formula, space group, system, theory, volume [A^3/atom], measured
GdCoAl5 intermetallic, No. 123, -, DFT (PBEsol), 16.9, -
Nb8Re intermetallic, No. 139, external pressure of 16 GPa, GFN1-xTB (tight binding), 16.6, -
ordered Ba0.5Ca0.5HgBi2, No. 74, -, DFT (r2SCAN), 31.3, -
Chevrel-phase Mo3S4, -, -2.25% axial strain in the [1-100] direction, BEEF-vdW, 19.4, unstrained Mo3S4 (R-3): volume = 18.99 Å³/atom (diffraction)
ordered Ba0.75Sr0.25O, No. 38, -, MS1, 26.1, -
CF3I, No. 64, external pressure of 0.5 GPa, r2SCAN+D3(BJ), 19.3, -
2H-LiS2Ta, -, -1.5% axial strain in the [1-100] direction, DFT (PBEsol), 15.3, -
tantalum nitride (Ta2N), No. 162, +0.75% equibiaxial strain in (0001), DFT (PBEsol), 13.2, -